| Crystal | Space group | experimental value | Method | Remark | Volume per atom [Å^3/atom] |
|---|---|---|---|---|---|
| barium manganese cobalt phosphide BaMnCoP2 | I-4m2 | - | r2SCAN+rVV10 | - | 17.7 |
| K1 Li1 O4 Se1 | Imm2 | - | hybrid DFT (HSE06) | - | 18.6 |
| MgIrGe | P4/nmm | - | DFT (r2SCAN) | - | 17.1 |
| Pd-Ag compound Pd4Ag5 | I4/mmm | - | DFT (PBEsol) | - | 15.6 |
| lithium oxide LiO3 | Imm2 | volume 9.78 Å³/atom (diffraction) | PET-MAD-S 1.6 (machine-learned potential) | - | 9.4 |
| Mg-Zr-Ni compound MgZrNi2 | Amm2 | - | DFT (r2SCAN) | - | 15.8 |
| cadmium platinum germanide CdPtGe | Pnma | - | PET-OMAD-S (machine-learned potential) | doubtful: it relaxed to a cell whose proportions differ from the given one's by over 8% | 17.4 |
| Ti-Co-Al compound TiCoAl | P-62m | - | PET-OMat-S (machine-learned potential) | - | 13.8 |
| Co4 Ge3 Hf2 Si1 | Amm2 | - | DFT (PBEsol) | doubtful: it relaxed to a cell whose proportions differ from the given one's by over 8% | 13.8 |
| indium aluminum gallium phosphide In2AlGa3P6 | Cm | - | DFT (PBEsol) | - | 22.0 |
| U2ReAl3 | P63/mmc | - | DFT (PBEsol) | - | 17.7 |
| Ca2Al2O5 | Ima2 | - | hybrid DFT (HSE06) | - | 11.3 |
| Ca-Ga compound CaGa4 | Fmmm | - | DFT (r2SCAN) | - | 19.9 |
| titanium hafnium tin sulfide Ti2HfSnS8 | P-1 | - | rev-vdW-DF2 | - | 20.8 |
| Ca-Mg-In compound CaMgIn | P4/nmm | - | MACE-MPA-0 (machine-learned potential) | - | 28.5 |
| Cu3 Sc3 Se8 Si1 | P-4 | - | DFT (r2SCAN) | - | 24.7 |
| In2BiSb3 | P-6m2 | - | DFT-LDA | - | 27.4 |
| magnesium mercury zinc telluride MgHg2ZnTe4 | R3m | - | DFT (PBEsol) | - | 32.6 |
| strontium platinum hydride Sr2PtH6 | Cmce | - | PET-MAD-S 1.6 (machine-learned potential) | - | 12.1 |
| Hf2VS4Se2 | C2/m | - | rVV10 | - | 22.1 |
| Cr-Pt compound CrPt5 | P4/mmm | - | DFT (r2SCAN) | - | 15.0 |
| Ag2 Cu1 Fr1 S1 Te1 | Cm | - | DFT (r2SCAN) | - | 34.9 |
| magnesium hafnium zirconium nitride MgHfZr3N5 | Cm | - | DFT (PBEsol) | - | 11.4 |
| Sr3CaMgIn3 | R3m | - | DFT (r2SCAN) | - | 32.7 |
| Bi1 Cl4 Te2 | P-1 | - | r2SCAN+D3(BJ) | - | 32.4 |
| La3Pd2Au3 | Cmcm | - | PET-OMAD-S (machine-learned potential) | - | 23.4 |
| Sc2In2GaN5 | C2/m | - | PET-OMat-S+D3(BJ) (machine-learned potential) | - | 11.5 |
| Hf3O | R-3c | - | MACE-MPA-0 (machine-learned potential) | - | 17.1 |
| Ag4CdHgSn2S4Se4 | P1 | - | DFT (PBEsol) | - | 25.5 |
| La-Al compound La6Al7 | R-3m | - | PET-OMAD-S (machine-learned potential) | - | 24.2 |
| Cl1 O3 Tl1 | R3m | - | hybrid DFT (HSE06) | doubtful: it relaxed to a cell whose proportions differ from the given one's by over 8% | 18.7 |
| Ta-Rh-Pt compound Ta5Rh4Pt | P4/mmm | - | MACE-MPA-0 (machine-learned potential) | - | 16.1 |